Calculated properties

LC-ωPBE+SOC predicts that Ba2Lu2O5 [P4/mmm] has a calculated band gap Eg of 8.60 eV.

SG4 gives Y3Pd2Al [P4/mmm] a calculated band gap Eg of 0.00 eV.

TASK predicts that ordered In0.25Al0.75N [P3m1] (biaxially strained by +2.4% in the (0001) plane) has a calculated band gap Eg of 2.56 eV.

MS-PBEl predicts that Zr5Cd [P4/mmm] has a calculated band gap Eg of 0.00 eV.

In the lab, unstrained CuInS2 (tetragonal, I-42d) shows a band gap of 1.5 eV (direct). HSEsol predicts that chalcopyrite CuInS2 ((001) in-plane biaxial strain of +3%, no out-of-plane cell relaxation) has a calculated band gap Eg of 0.94 eV.

r²SCAN+rVV10 predicts that Hg6S3Se2Te [P3m1] has a calculated band gap Eg of 0.00 eV.

When P3N5 (amorphous) is measured, the optical gap is 5.1 eV (film, approximate value). AM05 gives gamma-P3N5 (under uniaxial strain of -3% in the [100] direction) a calculated band gap Eg of 2.66 eV.

HSEsol gives CaInVF6 [P312] a calculated band gap Eg of 3.21 eV.

SCAN+rVV10 predicts that Mg2NiAu [Fm-3m] (at the lattice parameters of Mg2NiCu) has a calculated band gap Eg of 0.00 eV.

HSE predicts that SrClI [P3m1] has a calculated band gap Eg of 5.20 eV.

HSE predicts that Mg3YCu4 [P4/mmm] has a calculated band gap Eg of 0.00 eV.

WC predicts that Ba2CaB2O6 [C2/m] has a calculated band gap Eg of 4.10 eV.

HSE predicts that Hg3Zn3S5Se [P3m1] has a calculated band gap Eg of 1.33 eV.

AM05 gives Ta3Ni [Pm-3n] a calculated band gap Eg of 0.00 eV.

OFR2 gives AgNi2Co3 [P4/mmm] a calculated band gap Eg of 0.00 eV.

vdW-DF2 gives Ba2Au [P-3m1] (+3% [11-20]/[0001] shear strain) a calculated band gap Eg of 0.00 eV.

HSE gives ZnSc4P4S [R3m] a calculated band gap Eg of 2.12 eV.

r²SCAN+SOC gives ordered In1.25Ga0.25Al0.5O3 [P1] (biaxially strained by +2% in the (100) plane) a calculated band gap Eg of 2.28 eV.

AM05 predicts that V2Sn [I4/mmm] has a calculated band gap Eg of 0.00 eV.

HSE predicts that TiMo5CuAg [Pmm2] has a calculated band gap Eg of 0.00 eV.

vdW-DF2 predicts that Rh3Pt6ZnCd2 [C2/m] has a calculated band gap Eg of 0.00 eV.

WC gives Ag2CaSnCl6 [R3] (at the lattice parameters of Ag2PbSnCl6) a calculated band gap Eg of 3.02 eV.

HSE12s gives Y2ZrN3 [P-3m1] a calculated band gap Eg of 0.00 eV.

Experimentally, unstrained ZnS (2H, P63mc) has a band gap of 3.91 eV (2 K, gap at Gamma). optB88-vdW predicts that hexagonal ZnS (-2.4% [11-20] uniaxial strain, lateral dimensions fixed) has a calculated band gap Eg of 2.18 eV.

HSE predicts that MgS [P42/mnm] (at 4 GPa) has a calculated band gap Eg of 4.72 eV.

GGA-PBEsol predicts that KMg4Sb3 [R-3m] (biaxially strained by +3% in the (0001) plane) has a calculated band gap Eg of 0.46 eV.

HISS gives TaNb3AsBi3 [Pmm2] (under uniaxial strain of +2.4% in the [010] direction) a calculated band gap Eg of 0.00 eV.

rev-vdW-DF2 gives IrSnTe4 [C2/m] (under uniaxial strain of +4.5% in the [001] direction) a calculated band gap Eg of 0.00 eV.

revTPSS predicts that Co2N [Pnnm] has a calculated band gap Eg of 0.00 eV.

Measurements on Be3N2 (Ia-3) find a band gap of 3.8 eV (film, ellipsometry). GGA-PBEsol predicts that Be3N2 [P63/mmc] (biaxially strained by +1.2% in the (0001) plane) has a calculated band gap Eg of 3.31 eV.

r²SCANh predicts that cotunnite SrF2 has a calculated band gap Eg of 9.14 eV.

PBEsol+DMFT predicts that CaCrOSe [Pmn21] has a calculated band gap Eg of 0.00 eV.